Simulation summary

When a sheet of HfO2 is calculated with HSEsol, the calculated lowest direct bandgap is 6.717 eV. We ran DFT (PBEsol) on rhombohedral GaAlNAs (space group R3m, No. 160) (with the lattice vectors of GaAlNP) (remark: doubtful) and found that its ⟨vF⟩ is 6.101 10⁵ m/s. In experiments on unstrained HfS2 (CdI2 type, P-3m1), the electronic permittivity is 5.3 (in the basal plane, 298 K, infrared reflectance). In experiments on unstrained HfS2 (P-3m1), the refractive index is 2.49. When CdI2-type hafnium disulphide (biaxially strained by -0.5% in the (0001) plane) is calculated with PBE+D3(BJ), the minimum optical phonon frequency ω_min at the Γ point (imaginary modes negative) is 153.0 cm^-1, the ε∞ (isotropic average) is 9.198 and the zero-frequency electronic refractive index (directional average) is 3.033. Measurements on AuAgZn2 (Fm-3m) find a volume of 15.60 Å³/atom (diffraction). When Heusler AuAgZn2 is calculated with DFT (PBE), the average volume per atom is 16 A^3/atom. We ran DFT (PBEsol) on In2AuCl3 (space group P-3m1) (remark: doubtful) and found that its lattice parameter c is 10.24 Å. When trigonal CdAs2O6 (cadmium metaarsenate) (space group P-31m, No. 162) is calculated with DFT (PBEsol), the elastic tensor component C33 is 167.7 GPa, the elastic tensor component C44 is 42.07 GPa, the isotropic Poisson ratio (VRH) is 0.307, the longitudinal wave speed cL in a polycrystal is 6.254 km/s, the isotropic aggregate VS is 3.302 km/s and the Debye temperature (elastic) is 491.1 K. When LiTaO3 (space group P4/mbm) is calculated with optB88-vdW, the conduction-band effective mass is 0.46 m_e. We ran DFT (PBE) on tetragonal LaYAl2O6 (space group P4/mmm, No. 123) and found that its calculated band gap is 3.1 eV.